DFT results

At the PET-MAD-S 1.6 (machine-learned potential) level, Br₂Zr (R-3) shows a V/N of 28.3 A^3/atom. According to r2SCAN meta-GGA, germanium at the aluminum position (8-fold site) in Al₄Ir₂RhTi (R-3m) (on 1 of 16 sublattice sites) (remark: not the ground state) has a substitution energy of 1.17 eV. At the r2SCAN meta-GGA level, Ga₂Y (P6/mmm) shows a C33 of 126.5 GPa, a C44 of 59.57 GPa, a VRH Poisson's ratio of 0.194, a polycrystalline longitudinal sound velocity of 5.239 km/s, a transverse elastic wave velocity in the polycrystal of 3.230 km/s and a Debye temperature derived from elastic moduli of 385.7 K. At the GGA-PBEsol level, Nb₃Ti (P4/mmm) shows a B_0 of 165 GPa. At the r²SCAN+rVV10 level, Ge substituting for Si in LaZnSi (P63/mmc) (1 in 12) shows a density of states within about 0.4 eV of the Fermi energy of 0.563 states/eV per atom. At the optB88-vdW level, selenium at the iodine position (next to 2 Ga, 3 K and 1 Na) in GaI₄K₂Na (P2/m) (Se doping level: 6.25%) shows a total spin magnetic moment of the cell of 1 μB. At the HSE06 hybrid DFT level, RhSb₂Sr₆ (P-62m) (remark: doubtful: it includes the strain energy of another functional's geometry) shows a heat of formation of -0.69 eV atom⁻¹. At the GGA-PBEsol level, BiPd₂Sr (Pna2₁) shows a V/N of 22.9 A^3/atom. According to r²SCAN+D3(BJ), a neutral Se vacancy (site 1 of 3) in Pt3TeS2Se3 (P3m1) (36-atom cell) has a density of states within about 0.4 eV of the Fermi energy of 0.241 states/eV per atom. According to HSE06 hybrid DFT, the (100) H₅NiSr₂ surface (I4mm) (thickness t = 5.2 Å) (remark: doubtful: it includes the strain energy of another functional's geometry) has a surface energy of 0.69 J/m^2. According to r2SCAN meta-GGA, Cl₃KMn (P2₁/m) (remark: not the ground state) has a theoretical largest energy gap near the Fermi level of 3.077 eV and a theoretical energy separation between the highest filled and lowest empty states of 3.077 eV. According to GAM, a substitutional tin impurity (site 1 of 2) in ST12 Ge (on 1 of 48 sublattice sites) has a theoretical largest energy gap near the Fermi level of 0.539 eV and a theoretical energy separation between the highest filled and lowest empty states of 0.539 eV. At the WC level, the (110) surface of PtCu2Al (F-43m) (4.2 Å film) (remark: doubtful) shows a density of states within about 0.2 eV of the Fermi energy of 0.398 states/eV per atom. At the r2SCAN meta-GGA level, a neutral vacancy on the platinum sublattice (next to 8 Cu, 1 Ge and 3 Pt) in Cu₅GePt₄ (P-1) (vs. pure elements, 30 atoms/cell) shows a formation energy of 1.59 eV. According to PBEsol+DMFT, Zr3TiN4 (C2/m) has a max. long-lived d moment (PM state) of 0.144 μB and an instantaneous d-shell moment (maximum over sites) of 1.428 μB. In the lab, Cu3Nb2O8 (P-1) shows an ordered moment of 0.89 μB (triclinic, polar helicoidal magnetic phase, powder, for Cu, 1.6 K). At the Hartree-Fock level, Cu₃Nb₂O₈ (P-1) (remark: not the ground state) shows a largest atomic spin magnetic moment of 0.920 μB.